DFT results

| Formula | Symmetry | System | Functional | Remark | Result | measured |
|---|---|---|---|---|---|---|
| hexagonal Ti10Ge3Si3 | No. 189 | aluminum on the silicon site, 1/6 substitution | PET-OMat-S (machine-learned potential) | - | ΔE_sub 1.36 eV | - |
| orthorhombic HfTi2SiO8 (100) | No. 44 | 9.6 Å thick | N12-SX | - | calculated min. direct gap 2.832 eV | - |
| TiW2NbO8 | Imm2 | (010) surface, 10.3 Å film | DFT-PBEsol | - | surface formation energy 1.19 J/m2 | - |
| hexagonal TaAu5 intermetallic | No. 189 | - | optB88-vdW | doubtful: it includes the strain energy of another functional's geometry | enthalpy of formation -0.01 eV/atom | - |
| SrPdIn4 | P21/m | - | DFT-r2SCAN | - | a 4.580 Å; cell length b 7.551 Å; c-axis length 8.874 Å | - |
| VNi2Ga | I4/mmm | - | DFT-PBEsol | - | elastic Debye temperature θD 342.5 K | - |
| Ti10Si7 | P-31m | As substituting for Si (12-fold site), 1 in 14 | DFT-r2SCAN | - | a 7.559 Å; c-axis length 5.220 Å; doped-site bond distance d_avg, averaged over the 12 nearest neighbours 2.808 Å; volume change per atom 0.125 % | - |
| Sr2RuH6 | Fm-3m | - | DFT (LDA) | - | enthalpy of formation -0.85 eV/atom | - |
| alpha-SnO | No. 129 | - | DFT-r2SCAN | - | near-Fermi-level density of states (DOS, window half-width ≈ 0.4 eV) 0.039 states/eV per atom | - |
| monoclinic Ga4Al3N5P2 | No. 8 | mercury on the gallium site (site 3 of 4), 1/8 substitution | DFT-r2SCAN | doubtful | cell spin magnetic moment 0.375 μ_B; maximum spin magnetic moment on a single atom 0.061 μ_B | - |
| orthorhombic niobium molybdenum rhenium telluride (NbMo2ReTe8) | No. 25 | bismuth on the tellurium site (site 4 of 4), 1/32 substitution | r²SCAN-L | doubtful: it includes the strain energy of another functional's geometry | ΔE_sub 1.53 eV | - |
| orthorhombic cadmium zinc sulfide (Cd4Zn3S7) | No. 44 | - | LMBJ | - | calculated widest gap in the density of states around EF 2.905 eV; calculated energy gap between occupied and unoccupied states 2.905 eV | - |
| ZrP2O6F2 | - | chlorine on the fluorine site in a sheet, 1/6 substitution | DFT-HSE06 | - | calculated widest gap in the density of states around EF 6.105 eV; calculated energy gap between occupied and unoccupied states 6.105 eV | - |
| cubic CaYPt2 intermetallic | No. 225 | (110) facet, 9.7 Å thick | r²SCAN+SOC | - | work function 3.12 eV | - |
| Si2GeSn | P2/m | (100) surface, 13.3 Å film, hydrogen-capped | DFT-r2SCAN | - | calculated energy band gap 0.29 eV | - |
| monoclinic Tl5Br4I (100) | No. 12 | 13.5 Å thick | DFT-r2SCAN | - | E_vac − E_CBM 2.86 eV | - |
| Pd3Te2 | Cmcm | (110) surface, 3.7 Å film | DFT-r2SCAN | - | mean nearest-neighbor separation 2.550 Å; slab thickness d between the centres of the outermost atoms 2.810 Å; shortest nearest-neighbor distance 2.537 Å | - |
| trigonal lead ruthenium oxide (PbRu2O6) | No. 162 | (10-11) facet, 13.4 Å thick | r²SCAN+rVV10 | - | calculated energy band gap 0.00 eV | - |
| beta-PtO2 | Pnnm | - | LAK | - | calculated energy band gap 0.91 eV | PtO2 (P-3m1): band gap = 1.8 eV (nanostructure, quoted from Jin et al.) |
| Sc2NO | C2/c | (001) surface, 8.9 Å film | DFT-PBEsol | - | near-Fermi-level density of states (DOS, window half-width ≈ 0.2 eV) 0.257 states/eV per atom | - |
| tetragonal niobium selenide (Nb5Se4) | No. 87 | zirconium on the niobium site (12-fold site), 1/15 substitution | r²SCAN+SOC | doubtful: it includes the strain energy of another functional's geometry | ΔE_sub -0.34 eV | - |
| Sc2CuGa2 | P4/mbm | neutral Sc-on-Ga antisite, 30-atom cell | BEEF-vdW | - | near-Fermi-level density of states (DOS, window half-width ≈ 0.4 eV) 0.650 states/eV per atom | - |
| monoclinic Y4C2Te | No. 11 | iodine on the tellurium site, 1/4 substitution | v2-sregTM | - | near-Fermi-level density of states (DOS, window half-width ≈ 0.4 eV) 0.501 states/eV per atom | - |
| tetragonal calcium platinum bismuth oxide (Ca4PtBiO) | No. 107 | neutral bismuth vacancy, 35-atom simulation cell, with respect to the elemental phases | MACE-MPA-0 (machine-learned potential) | - | defect formation energy 2.53 eV | - |
| orthorhombic LaCoGe2Si | No. 42 | - | mBEEF | - | atomic volume 17.5 A^3/atom | - |
| tetragonal platinum gallium silicide (PtGaSi) | No. 129 | neutral antisite platinum on the silicon sublattice, 24-atom simulation cell, with respect to the elemental phases | DFT-r2SCAN | - | defect formation energy 0.87 eV | - |
| tetragonal Ti2NbMo5 intermetallic | No. 139 | - | r²SCAN+D3(BJ)-ATM | - | near-Fermi-level density of states (DOS, window half-width ≈ 0.4 eV) 0.974 states/eV per atom | - |
| triclinic BiI2Br | No. 1 | - | rVV10 | - | bulk modulus B 14 GPa | - |
| trigonal titanium tantalum indium carbide (Ti3TaIn2C2) | No. 156 | - | r²SCAN+SOC | doubtful: it includes the strain energy of another functional's geometry | enthalpy of formation -0.77 eV/atom | - |
| rhombohedral Sc4Pt2Ag intermetallic | No. 166 | - | DFT-PBEsol | without LO-TO splitting | maximum zone-center phonon frequency (no LO-TO splitting) 251 cm^-1 | - |
| YAlO3 | Pnma | Pd substituting for Al, 12.5% Pd | DD-PBE0 | - | calculated energy gap between occupied and unoccupied states 3.352 eV; cell spin magnetic moment 1 μ_B; maximum spin magnetic moment on a single atom 0.619 μ_B | - |
| VPdS2 | P-6m2 | - | PBEsol+DMFT | - | largest long-lived d-shell local moment in the paramagnetic state 0.316 μ_B; largest unscreened (instantaneous) d-shell local moment 1.816 μ_B | - |